Calculated properties

| crystal | symmetry | case | functional | remark | formation energy [eV/atom] | experiment |
|---|---|---|---|---|---|---|
| Ag2Mg3P2S | P4/mmm | - | r²SCAN+D4 | doubtful: it includes the strain energy of another functional's geometry | -0.6 | - |
| HfAl2CaO6 | Pmma | Pmma order with 67% unlike pairs | SevenNet-0 (machine-learned potential) | - | -3.1 | - |
| PtGe | F-43m | - | r²SCAN+rVV10 | - | -0.1 | PtGe (Pnma): formation enthalpy -0.47 eV per atom (by direct synthesis calorimetry) |
| CdNaP | P6_3mc | - | GGA-PBEsol | - | -0.2 | - |
| TiZr2N3 | Immm | - | TPSS | doubtful: it includes the strain energy of another functional's geometry | -1.8 | - |
| LiNbO2S | Cc | - | GGA-PBEsol | - | -2.0 | - |
| ZnSrO2 | P4/mmm | - | GGA-PBE | - | -1.7 | - |
| MnFeBi | P-62m | - | GGA-PBEsol | - | 0.6 | - |
| Al2GaCu2 | P3m1 | - | GGA-PBE | - | -0.1 | - |
| Cu2BC2 | I4/mmm | - | SevenNet-l3i5 (machine-learned potential) | doubtful: it relaxed to a cell whose proportions differ from the given one's by over 8% | 0.9 | - |
| CsCl-type TiRu | - | - | SCAN | - | -0.9 | formation enthalpy -154 kJ/mol (by calorimetry) |
| Ti2HfCN2 | Imm2 | - | GGA-PBE | - | -1.6 | - |